DFT results

With HSE, we obtain for a neutral ruthenium-on-phosphorus antisite defect (Ru_P) (6-fold site) in P₄Ru₆Sc in P6̄m2, no. 187 (vs. pure elements, 33 atoms/cell) (remark: doubtful: it includes the strain energy of another functional's geometry) a formation energy of 3.96 eV.
With HSE12s+SOC, we obtain for a film, in (110) orientation, of AuBiSr₂ (approx. thickness 8 Å, As instead of the outermost Bi) a calculated smallest direct gap of 0.458 eV.
With GGA-PBEsol, we obtain for a neutral calcium-on-tin antisite defect (Ca_Sn) in Ca₃Ni₄Sn₄ in I4̄3m, no. 217 (33 atoms/cell) a density of states within about 0.4 eV of the Fermi level of 0.620 states/eV per atom.
With mBEEF, we obtain for a neutral germanium-on-nitrogen antisite defect (Ge_N) in GeNTa₃ in Cmcm, no. 63 (30 atoms/cell) a density of states within about 0.4 eV of the Fermi level of 0.423 states/eV per atom.
Calculations on a film, in (001) orientation, of Ba₄PPt (~10 Å thick, indexed on the ordered crystal's axes, outermost Pt replaced by Rh) with HSEsol yield a calculated band gap of 0.00 eV.
With AK13, we obtain for Ba₂OTe in P4/nmm, no. 129 a calculated widest gap near the Fermi level of 3.401 eV and a calculated gap between filled and empty levels of 3.401 eV. Experiment gives it an optical gap of 2.93 eV (for light polarised perpendicular to c, at an unstated temperature, by optical absorption, on a thin flake of a single crystal).
With TM, we obtain for a substitutional mercury impurity at the aluminum site (Hg_Al) in Al₂CoFe in P4/mmm, no. 123 (25% Hg-doped, under +2.25% (001) epitaxial strain) a density of states within about 0.4 eV of the Fermi level of 0.660 states/eV per atom, a spin polarisation near the Fermi level of -32.95 %, a net spin moment of the cell of 4.058 μB and a largest spin moment on one atom of 2.208 μB.
Calculations on the (100) surface of NiP₃W₂ in C2/m, no. 12 (film 6.1 angstroms in thickness) with rev-vdW-DF2 yield a density of states within about 0.2 eV of the Fermi level of 0.803 states/eV per atom.